CuSbF6 in Fm-3m
functional: DFT-r2SCAN
largest atomic spin magnetic moment: 0.122 μB

tetragonal CoCuIn in I4mm, pressurized to 8 GPa
functional: N12
DOS near EF (about ±0.2 eV): 0.565 states/eV per atom
Fermi velocity averaged over the Fermi surface: 3.491 10⁵ m/s

C2H10N2S5 in P21212
functional: DFT (LDA)
remark: doubtful: it includes the strain energy of another functional's geometry
enthalpy of formation: -0.30 eV/atom

As2SSe2 in C2/m, at 2 GPa
functional: rMS-RPBEl
remark: doubtful
hole effective mass (harmonic mean over directions): 0.410 m_e

cubic Cu7In in Fm-3m
functional: DFT-r2SCAN
enthalpy of formation: 0.04 eV/atom

B7N3P3As in Imm2, +1.6% uniaxial strain along [001]
functional: DFT-HSE06
theoretical band-gap energy: 1.23 eV

Ti6RuTeSe in P-6
functional: DFT-PBEsol
atomic volume: 16.5 Å³ per atom

La2Ni4InSi3 in P-4m2
functional: DFT-PBEsol
reflectance R at λ = 589 nm: 51.79 %
n(589 nm): 2.562
imaginary part of the refractive index at 589 nm: 2.927
n(193 nm): 1.858
imaginary part of the refractive index at 193 nm: 2.136

monoclinic Cd5HgS3Te3 in Cm, (001) biaxial strain, ε = -1.6%
functional: DFT-HSE06
theoretical minimum direct energy gap: 1.058 eV
strain-induced change in total energy: 3.490 meV per atom
direction-averaged in-plane stress σip (positive for tension): -1.071 GPa

cubic CsKReBr6 in F-43m
functional: DFT-r2SCAN
remark: not the ground state
hole effective mass (harmonic mean over directions): 2.060 m_e
largest atomic spin magnetic moment: 2.518 μB

cubic Nb6GaGe in Pm-3
functional: DFT-r2SCAN
enthalpy of formation: -0.29 eV/atom

tetragonal NdBi2O4Cl in P4/mmm
functional: DFT-PBEsol
enthalpy of formation: -2.07 eV/atom

monoclinic FeSbTe in P21/c, uniaxial strain ε = +1.5% along [100]
functional: DFT-r2SCAN
theoretical band-gap energy: 0.41 eV

monoclinic iridium pernitride (IrN2) in P21/c, (100) biaxial strain, ε = -2.25%
functional: DFT-PBEsol
atomic volume: 8.8 Å³ per atom

Ga4SbAs3 in P63mc
functional: DFT-PBEsol
remark: doubtful: the gap is so narrow that the bands may be crossed or inverted
theoretical minimum direct energy gap: 0.071 eV
measured: GaAs0.75Sb0.25 (alloy, F-43m): band gap 1.08 eV (film, 300 K, photoemission)

stannite-type Cu2HgSnTe4, +3% biaxial strain in (100), no Poisson relaxation
functional: PBE0
remark: doubtful: the run may have ended in a false, metastable or unconverged electronic or spin state
theoretical band-gap energy: 0.20 eV

BaSrCa2Te8 in P422
functional: DFT-HSE06
theoretical minimum direct energy gap: 1.616 eV
hole effective mass (harmonic mean over directions): 0.329 m_e

rhombohedral Zr2PbB in R-3m, lattice parameters set to Zr2GaB values
functional: TASK
theoretical band-gap energy: 0.00 eV

trigonal Sr3NbFe2Se9 in P-3m1
functional: DFT-PBEsol
atomic volume: 23.4 Å³ per atom

stibnite antimony(III) sulfide in Pnma, +0.75% shear, axes [001] and [010]
functional: SevenNet-0+D3(BJ) (machine-learned potential)
strain-induced change in total energy: 0.107 meV per atom
shear stress σs: 0.199 GPa

S in C2/c, -0.75% biaxial strain in the (100) plane
functional: r2SCAN+D3(BJ)
atomic volume: 25.1 Å³ per atom
measured: unstrained S (Fddd): volume 25.76 Å³/atom (298 K, diffraction)

triclinic C18H12N2S2 in P-1, pressurized to 4 GPa
functional: rVV10
theoretical band-gap energy: 0.00 eV

monoclinic ordered Hg0.2Zn0.8Se0.2Te0.8 in Cm, pressurized to 4.5 GPa
functional: DFT-HSE06
theoretical band-gap energy: 1.62 eV

Ga4AlP5 in R3m, +0.8% biaxial strain in the (0001) plane
functional: DFT (LDA)
remark: doubtful
me*: 0.19 m_e